[HSE06@PBE] W3MoO12 (Cm), at 2.5 GPa: computed E_gap = 2.76 eV
[PBE] SnSrF4 (R-3m, no. 166): computed E_gap = 3.52 eV
[vdW-DF-C09] CdLu2S4 thiospinel, +1.6% (001) biaxial strain: computed E_gap = 0.88 eV [measured: unstrained CdLu2S4 (Fd-3m): band gap = 2.5 eV (powder, 300 K, optical)]
[HSE06@PBE] SnC (P6_3mc, no. 186): computed E_gap = 1.53 eV
[PBEsol] CuAlC2O6 (R-3), -1.5% biaxial strain in the (0001) plane: computed E_gap = 1.40 eV
[PBE+rVV10L] BiSbTe3 (Cm, no. 8): computed E_gap = 0.00 eV
[r2SCAN+rVV10] Al3In5N8 (P3m1, no. 156), constrained to the Ga5Al3N8 lattice: computed E_gap = 1.32 eV
[PBE] RuCoNiGe6 (P3m1), +1.8% shear strain between [1-100] and [0001]: computed E_gap = 0.00 eV
[r2SCAN] Zr2Rh4AlPb (R-3m): computed E_gap = 0.00 eV
[PBE] TlCsF3 (Fm-3m, no. 225), +1.6% (110) biaxial strain: computed E_gap = 2.26 eV
[TPSS] L12 Pt3Ti (Pm-3m, no. 221): computed E_gap = 0.00 eV
[r2SCAN] Ir3La (R-3m, no. 166), at a pressure of 4 GPa: computed E_gap = 0.00 eV [measured: Ir3La (R-3m) at ambient pressure: band gap = 0 eV (a metal, no gap)]